[MEAM (force field)] Pd, +1.5% equibiaxial strain in (111): volume = 14.9 Å³/atom; vs experiment: unstrained Pd (Fm-3m): volume 14.75 Å³/atom (diffraction)
[GGA-PBEsol] Hf2MoRu (P4/mmm): bulk modulus = 192 GPa
[GGA-PBEsol] BaCaSn (P4/nmm, #129): mean electron effective mass = 0.14 m_e
[TM] GeRb2S4Zn (I-42m, #121): hole mass (harmonic mean over directions) = 0.818 m_e